Simulation summary

With DFT-r2SCAN, we obtain for ZrTi2CuCd2 (space group I4/mmm) a formation energy per atom of -0.07 eV/atom.
With DFT-PBEsol, we obtain for Ba2BiNbO6 (space group C2/m) (+1.6% strain along the [001] axis, no transverse cell relaxation) a calculated electronic band gap of 1.97 eV. Experiment gives Ba2BiNbO6 (double perovskite, R-3) a band gap of 2.8 eV (film, 300 K, UV-vis-NIR absorption).
Calculations on VSTe (space group P3m1) with TASK yield a calculated electronic band gap of 0.00 eV.
With LAK, we obtain for CaAlNi4 (space group F-43m) a volume per atom of 14.0 A^3/atom.
With GW (G₀W₀@r²SCAN), we obtain for Mg2HgZn3S6 (space group P3m1) a calculated electronic band gap of 2.18 eV.
With DFT-HSE06, we obtain for Sc3C2 (space group P-3m1) (pressure: 15 GPa) a N(E) within ~0.2 eV of EF of 0.182 states/eV per atom.
With DFT-PBEsol, we obtain for TaNi2P2 (space group P-3m1) a single-crystal elastic constant C33 of 311.3 GPa, a single-crystal elastic constant C44 of 56.67 GPa, an intraband plasma frequency ωp (isotropic average) of 4.947 eV, a bare in-plane plasma frequency ωp,ab of 4.656 eV, a free-carrier plasma energy in the c direction of 5.483 eV and a ρ × λ (directional average) of 10.07 10⁻¹⁶ Ω m².
With r²SCAN+SOC, we obtain for Ni2Au (space group I4/mmm) a net magnetization of 0.45 Bohr magnetons per atom.
With rSCAN, we obtain for RhCu2 (space group P-3m1) a N(E) within ~0.2 eV of EF of 0.826 states/eV per atom and an average electron speed at the Fermi level of 3.775 10⁵ m/s.
Calculations on CsAg2Cl3 (space group Immm) with DFT-HSE06 yield a calculated electronic band gap of 3.13 eV.
With WC, we obtain for Zr2TiZn (space group P4/mmm) (remark: without LO-TO splitting) a top zone-centre optical mode of 240 cm^-1.
With HSE06+D3, we obtain for TeAsCl (space group P63mc) (-2.4% uniaxial strain along [1-100]) a calculated lowest direct bandgap of 1.959 eV, an energy difference ΔE with respect to the unstrained lattice of 3.560 meV/atom and a σ_uniaxial (tensile > 0) of -1.760 GPa.
Calculations on ordered Mg0.25Zn0.75S0.25Te0.75 (space group Pm) with DFT-PBEsol yield a formation energy per atom of -0.56 eV/atom.
Calculations on YScCu2Ge2 (space group P3m1) with BEEF-vdW yield a formation energy per atom of -0.64 eV/atom.
Calculations on Ti3MoCN3 (space group Pmm2) with DFT-r2SCAN yield a formation energy per atom of -1.38 eV/atom.
Calculations on PtNi3O6 (space group R3) with DFT-PBEsol (remark: doubtful: the gap is so narrow that the bands may be crossed or inverted) yield a calculated electronic band gap of 0.10 eV.
Calculations on ZrNbCr4 (space group F-43m) with DFT (LDA) yield a formation energy per atom of -0.04 eV/atom.
With evGW0@r²SCAN, we obtain for calcium monoselenide (space group R3m) a calculated lowest direct bandgap of 4.742 eV. Experimentally, CaSe (NaCl structure, Fm-3m) has a smallest direct gap of 4.9 eV (2 K, at X).
Calculations on LiSb3O4I2 (space group Amm2) with SevenNet-l3i5+D3(BJ) (machine-learned potential) yield a bulk modulus K of 51 GPa.
Calculations on ordered CdGe0.5Si0.5As2 (space group I-4) (pressure: 3 GPa) with DFT-HSE06 (remark: without LO-TO splitting) yield a top zone-centre optical mode of 406 cm^-1.
With PET-OMAD-S (machine-learned potential), we obtain for WTiSiGe (space group Pmm2) (remark: without LO-TO splitting) a top zone-centre optical mode of 409 cm^-1.
With DFT-PBEsol, we obtain for CaMgRh2Ge2 (space group P-3m1) a single-crystal elastic constant C33 of 106.4 GPa, a single-crystal elastic constant C44 of 40.91 GPa, an intraband plasma frequency ωp (isotropic average) of 4.741 eV, a bare in-plane plasma frequency ωp,ab of 5.319 eV, a free-carrier plasma energy in the c direction of 3.292 eV and a ρ × λ (directional average) of 12.67 10⁻¹⁶ Ω m².
Calculations on L12 TaCo3 (space group Pm-3m) (+2.4% biaxial strain in the (111) plane, other dimensions held) with PET-MAD-S 1.6 (machine-learned potential) yield a lowest Γ-point phonon frequency excluding acoustic modes (imaginary reported as negative) of 160.3 cm^-1.
With DFT-PBEsol, we obtain for Ta2Cu3IrAl2 (space group P4mm) (on the lattice of Ta2Ru3IrAl2) a N(E) within ~0.2 eV of EF of 0.607 states/eV per atom.